Computed values

We ran HSE06+D3(BJ) on C9H7Bi3 [P-1] and found that its theoretical energy band gap is 0.0 eV.

We ran GW (G0W0@r2SCAN) on Ba2ZnS3 [Pnma] and found that its theoretical direct band gap is 3.261 eV. In the lab, it shows a band gap of 3.18 eV (powder, optical absorption spectrum).

We ran DFT-HSE06 on Si4Se5O [C2/m] and found that its theoretical energy band gap is 0.0 eV.

We ran PBEsol+DMFT on Co3Pd2 [P4/mmm] and found that its maximum dynamically screened moment of a d shell in the paramagnetic state is 1.829 μ_B and its maximum equal-time d-shell moment is 1.951 μ_B.

We ran rVV10 on SnSTe [P3m1] and found that its DOS within ~0.2 eV of E_F is 0.476 states/eV per atom, its mean Fermi speed is 4.351 10⁵ m/s and its energy relative to the P2/m phase is 40.93 meV per atom.

When TaNb6WC4 [P3m1] is calculated with r2SCAN+SOC (remark: doubtful: it includes the strain energy of another functional's geometry), the heat of formation is -0.6 eV atom⁻¹.

We ran DFT-HSE06 on ordered Cd0.875Mg0.125S0.875Se0.125 [R3m] and found that its theoretical direct band gap is 2.237 eV.

When InAg2SnBi [C2/m] is calculated with DFT-PBEsol (remark: without LO-TO splitting), the highest phonon wavenumber at q = 0 (without LO–TO splitting) is 161 1/cm.

When NbAgCu4 [F-43m] is calculated with DFT-PBEsol, the DOS within ~0.2 eV of E_F is 0.472 states/eV per atom, the G_VRH is 78.63 GPa, the VRH-averaged elastic modulus E is 205.3 GPa, the elastic stiffness c11 is 262.1 GPa, the elastic stiffness c12 is 133.4 GPa and the elastic stiffness c44 is 89.92 GPa.

When Sn3WTe2S2Se4 [Pm] is calculated with DFT (LDA), the DOS within ~0.4 eV of E_F is 0.314 states/eV per atom.

We ran PET-MAD-S 1.6 (machine-learned potential) on Nb4CdGaC2 [P-6m2] and found that its G_VRH is 89.27 GPa, its VRH-averaged elastic modulus E is 227.8 GPa, its elastic stiffness c11 is 283.7 GPa, its elastic stiffness c12 is 106.6 GPa, its elastic stiffness c13 is 117.2 GPa and its elastic stiffness c33 is 277.1 GPa.

When ordered In0.6Ga0.4P0.8As0.2 [I-4m2] is calculated with DFT-HSE06, the a is 4.066 Å, the c is 29.02 Å, the ρ is 4.725 g/cm3, the mean distance to the closest neighbouring atom is 2.469 Å, the shortest center-to-vertex distance in the As coordination polyhedron is 2.593 Å and the maximum first-shell bond length around arsenic is 2.593 Å.

When PbCd2SeTe2 [I4/mmm] is calculated with DFT-PBEsol, the mean atomic volume is 27 Å^3/atom.

We ran rev-vdW-DF2 on GePt2S4Se2 [P3m1] (keeping the SnPt2S4Se2 lattice) and found that its spectral reflectance at 589 nm is 48.69 %, its n(589 nm) is 3.878, its extinction coefficient at 589 nm is 2.537, its n(193 nm) is 1.779 and its extinction coefficient at 193 nm is 2.053.

When Sr2Pt6Sn [C2/m] is calculated with DFT-HSE06, the heat of formation is -0.7 eV atom⁻¹.

We ran DFT-HSE06 on W2Si3C5 [Imm2] (remark: doubtful: it includes the strain energy of another functional's geometry) and found that its heat of formation is 0.4 eV atom⁻¹.

When Cu2ZnGeTe4 [I-42m] (+0.5% biaxial strain in the (110) plane) is calculated with vdW-DF-cx, the mean atomic volume is 27 Å^3/atom.

When Zr3MoRu2Si3 [Amm2] (ε_[001] = -0.5%, uniaxial) is calculated with DFT-PBEsol (remark: doubtful: the average over energy may be far from the value at the Fermi level itself, and can even change the other way), the DOS within ~0.2 eV of E_F is 0.356 states/eV per atom.

When TiTe3 [P4/mmm] is calculated with PBEsol+SOC, the DOS within ~0.2 eV of E_F is 1.072 states/eV per atom, the largest atomic spin magnetic moment is 1.498 μ_B and the largest single-atom μ_orb (magnitude) is 0.004 μ_B.

We ran DFT-r2SCAN on HfV2C2 [Immm] (keeping the TiV2C2 lattice) and found that its DOS within ~0.2 eV of E_F is 0.335 states/eV per atom.

We ran DFT-PBEsol on RbSnTe2 [I4/mcm] and found that its DOS within ~0.2 eV of E_F is 0.312 states/eV per atom.

We ran DFT-r2SCAN on TaAsP [P2/c] (ε_[010] = -1.6%, uniaxial) and found that its a is 7.681 Å, its lattice constant b is 6.618 Å, its c is 9.131 Å, its ρ is 9.430 g/cm3, its mean distance to the closest neighbouring atom is 2.513 Å and its shortest center-to-vertex distance in the P coordination polyhedron is 2.248 Å.

We ran r2SCAN+D3(BJ) on ordered Hf0.5Zr0.5S1.75Se0.25 [P3m1] (ε_[0001] = +2%, uniaxial) and found that its electron effective mass is 0.68 m0.

We ran DFT-r2SCAN on LuAg2 [P6/mmm] (keeping the LuIn2 lattice) and found that its DOS within ~0.2 eV of E_F is 0.680 states/eV per atom and its mean Fermi speed is 5.928 10⁵ m/s.

When HfPt2SSe5 [P3m1] is calculated with PET-OMat-S (machine-learned potential) (remark: doubtful: it includes the strain energy of another functional's geometry), the heat of formation is -0.7 eV atom⁻¹.

When Co2InAg3Ru4 [Amm2] is calculated with HISS, the theoretical energy band gap is 0.0 eV.

When PtLi7 [Fm-3m] is calculated with DFT-r2SCAN, the mean atomic volume is 15 Å^3/atom.

We ran DFT-r2SCAN on In2SnSTe2 [P3m1] and found that its ρ is 6.128 g/cm3, its mean distance to the closest neighbouring atom is 2.963 Å, its a is 4.328 Å, its c is 10.62 Å and its average Sn-site bond length (6 nearest neighbors) is 3.049 Å.

When PuSb [Fm-3m] is calculated with DFT-PBEsol, the elastic stiffness c12 is 4.35 GPa, the elastic stiffness c44 is 14.73 GPa, the largest atomic spin magnetic moment is 4.998 μ_B, the polycrystalline Poisson's ratio ν (Hill average) is 0.280, the longitudinal acoustic velocity (polycrystalline average) is 3.240 km s⁻¹ and the S-wave velocity of the polycrystalline material is 1.793 km s⁻¹. In experiments on PuSb (Fm-3m), the ordered moment is 0.75 μB (for Pu, at a low temperature, by neutron diffraction, on a single crystal).

When Sc4TiAsTe2 [P2/m] is calculated with r2SCAN+rVV10 (remark: not the ground state), the mean atomic volume is 24 Å^3/atom.

We ran DFT-HSE06 on AgAl4 [R-3m] and found that its DOS within ~0.2 eV of E_F is 0.258 states/eV per atom.

When Zn3P2O8 [P-1] (ε_[010] = -0.75%, uniaxial) is calculated with DFT-r2SCAN, the electron effective mass is 0.43 m0.